Calculations on SrAl₂C₂ in P3̄m1, #164 (-0.5% biaxial strain in the (0001) plane) with GGA-PBEsol yield a volume per atom of 13.8 Å³/atom.

With r2SCAN meta-GGA, we obtain for Ga₂SeTe₂ in Imm2, #44 (remark: doubtful) an electron effective mass m* of 0.16 m0.

Calculations on Nb₅Mo₃C₄ in Cm, #8 with GGA-PBEsol yield a longitudinal wave speed c_L in a polycrystal of 7.175 km/s, an aggregate shear-wave velocity V_S of 4.044 km/s and a Debye temperature from elastic constants of 566.7 K.

With r2SCAN+SOC, we obtain for Lu₃TeS₂ in P3̄m1, #164 a formation energy per atom of -1.79 eV/atom.

Calculations on K2NiF4-type Sr₂VO₄ (+0.8% biaxial strain in the (100) plane) with r2SCAN meta-GGA (remark: without LO-TO splitting) yield a highest Γ-point phonon frequency of 572 cm-1. In the lab, unstrained Sr2VO4 (I4/mmm) shows a highest zone-centre phonon of 605 cm⁻¹ (polycrystal, 280 K, Lorentz fit to infrared reflectivity).

Calculations on GaAl₂As₂Sb in I4̄m2, #119 (at 3 GPa) with DFT-LDA yield a volume per atom of 23.2 Å³/atom.

Calculations on Rh₂In₂Sn in P3̄m1, #164 (+1.5% biaxial strain in the (0001) plane) with r2SCAN meta-GGA yield a D(E) averaged from about 0.2 eV below to about 0.2 eV above E_F of 0.432 states/eV per atom, a strain energy per atom of 6.479 meV/atom and a mean in-plane stress σ_∥ (positive = tensile) of 3.538 GPa.

Calculations on Pb₂BiNbO₆ in P4/mmm, #123 with optB88-vdW yield a D(E) averaged from about 0.2 eV below to about 0.2 eV above E_F of 0.205 states/eV per atom.